* L12 ZrRh3: OFR2 a-axis length 3.916 angstrom; vs experiment: a = 3.927 Å
* distorted-rutile NbO2 in I4_1/a: r2SCAN+rVV10 a-axis length 13.692 angstrom, c-axis lattice parameter 5.984 angstrom; vs experiment: a = 13.71, c = 5.985 Å (tetragonal, superstructure cell of rutile type)
* Eu in Im-3m: BLYP a-axis length 4.458 angstrom
* L12 ScAl3 in Pm-3m: vdW-DF3-opt2 a-axis length 4.086 angstrom; vs experiment: a = 4.104 Å (cubic)
* ThCr2Si2-type BaPd2As2 in I4/mmm: hybrid DFT (HSE06) a-axis length 4.505 angstrom, c-axis lattice parameter 10.305 angstrom; vs experiment: a = 4.489, c = 10.322 Å (ThCr2Si2-type tetragonal, single crystal, 300 K, powder X-ray diffraction)
* BaZnP2O7 in P-1: DFT (PBE) a-axis length 5.377 angstrom, cell parameter along the b axis 7.612 angstrom, c-axis lattice parameter 7.666 angstrom, unit-cell parameter α 102.79 degrees, ∠(a, c) 93.55 degrees, unit-cell parameter γ 94.00 degrees
* ferberite (FeWO4) in P2/c: revTPSS a-axis length 4.689 angstrom, cell parameter along the b axis 5.709 angstrom, c-axis lattice parameter 4.927 angstrom, ∠(a, c) 89.28 degrees; vs experiment: a = 4.725, b = 5.696, c = 4.95 Å (neutron powder diffraction, on the paper's own axes)
* tetragonal WSi2 in I4/mmm: r2SCAN0 a-axis length 3.193 angstrom, c-axis lattice parameter 7.764 angstrom; vs experiment: a = 3.218, c = 7.896 Å (MoSi2 type)
* EuMnO3 in Pnma: LAK a-axis length 5.484 angstrom, cell parameter along the b axis 7.762 angstrom, c-axis lattice parameter 5.459 angstrom; vs experiment: a = 5.866, b = 7.448, c = 5.34 Å (diffraction, on the paper's own axes)
* clathrate-I Ba4Au3Ge20: r2SCAN+rVV10 a-axis length 10.789 angstrom; vs experiment: a = 10.799 Å (diffraction)
* Bi2Mo3O12 in P2_1/c: rev-vdW-DF2 a-axis length 7.739 angstrom, cell parameter along the b axis 11.457 angstrom, c-axis lattice parameter 11.887 angstrom, ∠(a, c) 114.70 degrees
* B2 TiOs in Pm-3m: r2SCAN0 a-axis length 3.068 angstrom; vs experiment: a = 3.081 Å (B2)
* 1T-PtS2 in P-3m1: rev-vdW-DF2 a-axis length 3.587 angstrom, c-axis lattice parameter 4.915 angstrom; vs experiment: a = 3.54, c = 5.02 Å (CdI2 type (C6))
* InI in Cmcm: DFT (PBE) a-axis length 4.871 angstrom, cell parameter along the b axis 13.051 angstrom, c-axis lattice parameter 4.935 angstrom; vs experiment: a = 4.763, b = 12.781, c = 4.909 Å (diffraction, on the paper's own axes)
* NaCl-type NaI: vdW-DF-cx a-axis length 6.464 angstrom; vs experiment: a = 6.47 Å (fcc, 298 K)
* Ni2In-type MnPtGa: MS2 a-axis length 4.306 angstrom, c-axis lattice parameter 5.479 angstrom; vs experiment: a = 4.328, c = 5.576 Å (diffraction)
* MgCu2 in Fd-3m: PBE0 a-axis length 7.068 angstrom; vs experiment: a = 7.027 Å (C15 Cu2Mg type)
* EuSe2 in I4/mcm: r2SCANh a-axis length 6.395 angstrom, c-axis lattice parameter 7.795 angstrom; vs experiment: a = 6.396, c = 7.859 Å (tetragonal, single crystal, 273 K, single-crystal X-ray diffraction)
* Li2MoO4 in R-3: revPBE a-axis length 14.743 angstrom, c-axis lattice parameter 9.834 angstrom; vs experiment: a = 14.318, c = 9.576 Å (150 K, diffraction)
* red bronze KMo3O9: HSEsol a-axis length 14.767 angstrom, cell parameter along the b axis 7.607 angstrom, c-axis lattice parameter 6.328 angstrom, ∠(a, c) 92.52 degrees
* CuP2 in P2_1/c: revPBE+D3 a-axis length 5.722 angstrom, cell parameter along the b axis 4.703 angstrom, c-axis lattice parameter 7.334 angstrom, ∠(a, c) 113.48 degrees; vs experiment: a = 5.8, b = 4.806, c = 7.526 Å (X-ray diffraction, on the paper's own axes)
* ErSi in Cmcm: MS2 a-axis length 4.204 angstrom, cell parameter along the b axis 10.322 angstrom, c-axis lattice parameter 3.759 angstrom; vs experiment: a = 4.195, b = 10.353, c = 3.779 Å (diffraction, on the paper's own axes)
* galaxite (MnAl2O4): vdW-DF2 a-axis length 8.365 angstrom; vs experiment: a = 8.258 Å (galaxite, spinel, 298 K, X-ray diffraction)
* K2Mo3O10 in C2/c: DFT-LDA a-axis length 13.765 angstrom, cell parameter along the b axis 7.613 angstrom, c-axis lattice parameter 8.671 angstrom, ∠(a, c) 99.52 degrees